Computed values

Q: What does r2SCAN give for Ba6Ge2O (P2_1/c, no. 14)?
A: The E_f is -1.00 eV atom⁻¹.

Q: What does r²SCAN+rVV10 give for Rb3AsBr6 (P2_1/c, no. 14)?
A: The E_f is -1.38 eV atom⁻¹.

Q: What does r²SCAN+rVV10 give for K3Y2BiS6 (C2/m, no. 12)?
A: The E_f is -1.79 eV atom⁻¹.

Task: estimate the r2SCAN result for Cs3Rb2IrO6 (C2/m, no. 12).
Answer: E_f -1.28 eV atom⁻¹

Q: What does r²SCAN+rVV10 give for C11H10AuCl4N (P-1, no. 2)?
A: The E_f is -0.17 eV atom⁻¹.

Q: What does r2SCAN give for Sr2Ni4ZnAs3 (P-4m2)?
A: The E_f is -0.63 eV atom⁻¹.

Task: estimate the r²SCAN+rVV10 result for Ga4HCl6 (Pmn2_1, no. 31).
Answer: E_f -0.99 eV atom⁻¹

Q: What does r2SCAN give for Ba3AuIn3 (C2/m, no. 12)?
A: The E_f is -0.60 eV atom⁻¹.

Q: What does r2SCAN give for silver fluoride (Cmcm, no. 63)?
A: The E_f is -1.15 eV atom⁻¹.
As measured, AgF (Fm-3m) has a formation enthalpy of -205 kJ/mol (at 298 K, from a thermochemical table).

Q: What does r2SCAN give for Ta4Mo3 (R-3m, no. 166)?
A: The E_f is -0.19 eV atom⁻¹.

Task: estimate the r²SCAN+U result for KSrFeAmO6 (F-43m, no. 216).
Answer: E_f -2.33 eV atom⁻¹

Q: What does r2SCAN give for Sr2Sn (Fm-3m)?
A: The E_f is -0.74 eV atom⁻¹.

Task: estimate the r2SCAN result for holmium phosphate (I4_1/amd, no. 141).
Answer: E_f -3.33 eV atom⁻¹
Measurements on it find a formation enthalpy of -1972 kJ/mol (powder, 298.15 K, oxide-melt solution calorimetry).

Q: What does r2SCAN give for HfPS (Immm, no. 71)?
A: The E_f is -1.43 eV atom⁻¹.

Q: What does r2SCAN give for Ag6MnSe4 (I-42m, no. 121)?
A: The E_f is -0.23 eV atom⁻¹.

Task: estimate the r²SCAN+rVV10 result for BaSn2I6 (R-3m, no. 166).
Answer: E_f -0.98 eV atom⁻¹